DFT results

At the r2SCAN level, Au₃Sr₂Ge (space group R-3m, rhombohedral) (+1.5% biaxial strain in the (0001) plane) shows an atomic volume of 23 A^3/atom.
At the r2SCAN level, Ge₃TiO₈ (space group P2/m, monoclinic) shows an atomic volume of 10 A^3/atom.
According to r2SCAN, Ni₄Fe (space group Immm, orthorhombic) (+3% biaxial strain in the (100) plane) has an atomic volume of 11 A^3/atom.
At the r2SCAN level, Zr₂HfYN (space group P4/mmm, tetragonal) shows an atomic volume of 20 A^3/atom.
According to PBEsol, IrTeS2 (space group C2/m) has an atomic volume of 21 A^3/atom.
At the HSE06 level, AlMo₇ (space group Cmmm, orthorhombic) shows an atomic volume of 15 A^3/atom.
According to r2SCANh, PbZr₃Sr₄O₁₂ (space group Im-3m, cubic) has an atomic volume of 14 A^3/atom.
At the PET-MAD-S 1.6 (machine-learned potential) level, Hg₃STe₂ (space group Imm2, orthorhombic) shows an atomic volume of 32 A^3/atom.
According to HSE06+D3, ZrRb₂Cl₆ (space group R-3, rhombohedral) has an atomic volume of 30 A^3/atom. In experiments on ZrRb2Cl6 (Fm-3m), the volume is 29.29 Å³/atom (diffraction).
At the SG4 level, MgBe2SeS2 (space group Cc) (+1.2% uniaxial strain along [001]) shows an atomic volume of 18 A^3/atom.
According to HSE06, AlGaNAs (space group P3m1, trigonal) (at 9 GPa) has an atomic volume of 15 A^3/atom.
At the HISS level, InMg₃ (space group P6₃/mmc, hexagonal) shows an atomic volume of 22 A^3/atom.
According to HSE06, B3 AlSb (at 3 GPa) has an atomic volume of 28 A^3/atom. In experiments on AlSb (F-43m) at ambient pressure, the volume is 28.86 Å³/atom (diffraction).
According to r2SCAN, SnHf₂ (space group Cmmm, orthorhombic) has an atomic volume of 22 A^3/atom.
At the PET-OMat-S (machine-learned potential) level, wurtzite ZnTe (space group P6₃mc, hexagonal) (+1.5% uniaxial strain along [11-20]) shows an atomic volume of 30 A^3/atom. Measurements on unstrained ZnTe (P63mc) find a volume of 27.59 Å³/atom (diffraction).
According to rev-vdW-DF2, SnAgBa (space group P6₃/mmc, hexagonal) has an atomic volume of 33 A^3/atom.